{"compound": "Sc2Se3", "space_group": "R-3c", "method": "DFT-PBEsol", "incompressibility [GPa]": 71}
{"compound": "Mg2Pd3Sn2", "space_group": "R3m", "method": "PET-OMAD-S (machine-learned potential)", "elastic stiffness coefficient c44 [GPa]": 39.02, "Voigt-Reuss-Hill Poisson ratio ν_VRH": 0.314, "longitudinal sound velocity v_l (polycrystalline) [km s⁻¹]": 4.372, "transverse acoustic velocity v_T in polycrystalline form [km s⁻¹]": 2.276, "Debye temperature derived from elastic moduli [K]": 288.8}
{"compound": "CaCdOS", "space_group": "P63mc", "system": "on the lattice of CaCdOSe", "method": "DFT (r2SCAN)", "computed E_g^dir [eV]": 2.077}
{"compound": "MgMnPt4Au2N2", "space_group": "I4/mmm", "method": "OFR2", "remark": "not the ground state", "computed energy gap [eV]": 0.0}
{"compound": "Mn3Co", "space_group": "Pm-3m", "system": "on the lattice of Mn3Ir", "method": "DFT-PBEsol", "net spin moment [μ_B/atom]": 0.2}
{"compound": "TiCu2Al", "space_group": "Fm-3m", "system": "+1.6% biaxial strain in the (001) plane", "method": "EAM (force field)", "remark": "without LO-TO splitting", "top zone-centre optical mode [cm⁻¹]": 259}
{"compound": "Zn4InGaO7", "space_group": "P63/mmc", "system": "+1.2% biaxial strain in the (0001) plane", "method": "DFT (r2SCAN)", "wavenumber of the lowest-lying optical phonon at the Brillouin zone centre (negative if imaginary) [cm⁻¹]": 26.20, "orientationally averaged electronic relative permittivity ε_r,∞": 4.179, "mean long-wavelength refractive index": 2.044}
{"compound": "SnSiO3", "space_group": "R-3", "system": "on the lattice of ZnSiO3", "method": "DFT (LDA)", "remark": "doubtful: a control may not isolate what it is meant to, or may not be quite as described", "computed E_g^dir [eV]": 0.972}
{"compound": "RaS2", "space_group": "C2/c", "method": "DFT (r2SCAN)", "remark": "doubtful", "hole effective mass (harmonic mean over directions) [mₑ]": 1.723}
{"compound": "Rb2PdOSe", "space_group": "Imm2", "system": "+1.8% shear strain between [010] and [001]", "method": "RS-DDH", "computed E_g^dir [eV]": 3.204}
{"compound": "HfCuAl2", "space_group": "P4/mmm", "method": "DFT (r2SCAN)", "D(E) averaged from about 0.2 eV below to about 0.2 eV above E_F [states/eV per atom]": 0.336, "mean Fermi velocity ⟨v_F⟩ [10⁵ m/s]": 6.578, "ħω_p (directional average) [eV]": 5.203, "ab-plane unscreened plasma frequency [eV]": 4.988, "ω_p ∥ c [eV]": 5.609, "mean ρ_0 × λ over crystal directions [10⁻¹⁶ Ω m²]": 13.84}
{"compound": "La2NiPdMn2Ge4", "space_group": "C222", "method": "DFT (r2SCAN)", "average volume per atom [A^3/atom]": 19}
{"compound": "BeGeSb2", "space_group": "I-42d", "method": "PET-OMat-S (machine-learned potential)", "incompressibility [GPa]": 52}
{"compound": "NbPtSi", "space_group": "P4/nmm", "method": "MACE-MPA-0 (machine-learned potential)", "incompressibility [GPa]": 225}
{"compound": "TiSi5C6", "space_group": "P3m1", "method": "GFN1-xTB (tight binding)", "average volume per atom [A^3/atom]": 11}
{"compound": "Ag2HgSiS4", "space_group": "I-42m", "method": "MS1", "electron band mass [mₑ]": 0.19}
{"compound": "MgCN2", "space_group": "R-3m", "system": "+1% uniaxial strain along [0001], other dimensions held", "method": "CHGNet 0.3.0 (machine-learned potential)", "strain energy [meV/atom]": 1.153, "uniaxial stress σ (positive in tension) [GPa]": 3.020}
{"compound": "Zr3RhIn3Ge2", "space_group": "P-62m", "method": "HSEsol+SOC", "computed energy gap [eV]": 0.0}
{"compound": "Ga2GeS", "space_group": "R-3m", "system": "on the lattice of Sc2GeS", "method": "hybrid DFT (HSE06)", "computed energy gap [eV]": 0.0}
{"compound": "Au2Sn", "space_group": "P4/nmm", "method": "DFT-PBEsol", "mass density [g/cm³]": 14.16, "mean nearest-neighbour (NN) spacing [Å]": 2.761, "unit cell dimension a [Å]": 4.212, "unit-cell parameter c [Å]": 6.779, "average first-shell bond length around the Au site [Å]": 2.928}
{"compound": "CsNdS2", "space_group": "P63/mmc", "system": "at 1 GPa", "method": "PBEsol+SOC", "net spin moment [μ_B/atom]": 0.7}
{"compound": "ordered In0.25Al0.75Sb", "space_group": "Cm", "method": "PET-OMAD-S (machine-learned potential)", "wavenumber of the lowest-lying optical phonon at the Brillouin zone centre (negative if imaginary) [cm⁻¹]": 40.95}
{"compound": "MgCd2HgSe4", "space_group": "Amm2", "method": "r2SCAN+D3(BJ)", "average volume per atom [A^3/atom]": 28}
{"compound": "CuYGe", "space_group": "P63mc", "method": "DFT (r2SCAN)", "remark": "doubtful", "D(E) averaged from about 0.2 eV below to about 0.2 eV above E_F [states/eV per atom]": 0.343, "G_H [GPa]": 61.17, "Hill Young's modulus E_H [GPa]": 151.4, "elastic stiffness coefficient c11 [GPa]": 212.3, "elastic stiffness coefficient c12 [GPa]": 58.47, "elastic stiffness coefficient c13 [GPa]": 60.95}
{"compound": "Zn2PBr", "space_group": "I-42d", "system": "-0.5% uniaxial strain along [001]", "method": "DFT (r2SCAN)", "wavenumber of the lowest-lying optical phonon at the Brillouin zone centre (negative if imaginary) [cm⁻¹]": 42.85, "orientationally averaged electronic relative permittivity ε_r,∞": 5.822, "mean long-wavelength refractive index": 2.413, "n_e − n_o": 0.036}
{"compound": "Mg2LaS3", "space_group": "P-3m1", "method": "PET-OMat-S (machine-learned potential)", "remark": "without LO-TO splitting", "top zone-centre optical mode [cm⁻¹]": 346}
{"compound": "Sr2GaNbO6", "space_group": "I4/m", "method": "HSE06+BSE", "electron–hole binding energy of the lowest direct excitonic state [eV]": 0.869, "refractive index at 589 nm including excitonic effects": 2.204}
{"compound": "ScHf2Ir3", "space_group": "P4/mmm", "method": "PET-OMAD-S (machine-learned potential)", "remark": "without LO-TO splitting", "top zone-centre optical mode [cm⁻¹]": 264}
{"compound": "YCuZn", "space_group": "Cmcm", "method": "DFT-PBEsol", "computed energy gap [eV]": 0.0}
{"compound": "K3BiSe4", "space_group": "Cmmm", "method": "DFT-PBEsol", "remark": "without LO-TO splitting", "top zone-centre optical mode [cm⁻¹]": 184}
{"compound": "RuCo2Ni2", "space_group": "R-3m", "system": "-0.8% biaxial strain in the (0001) plane", "method": "DFT (r2SCAN)", "D(E) averaged from about 0.2 eV below to about 0.2 eV above E_F [states/eV per atom]": 1.030, "spin polarization P close to the Fermi level [%]": -35.31, "largest single-site spin moment (m_max) [μB]": 1.942, "strain energy [meV/atom]": 2.335, "mean in-plane normal stress in the tension-positive convention [GPa]": -4.359}
{"compound": "Sn3N4", "space_group": "R-3m", "experiment": "Sn3N4 (Fd-3m): band gap 1.6 eV (powder, soft X-ray absorption and emission spectroscopy)", "method": "hybrid DFT (HSE06)", "computed E_g^dir [eV]": 1.262, "hole effective mass (harmonic mean over directions) [mₑ]": 0.307}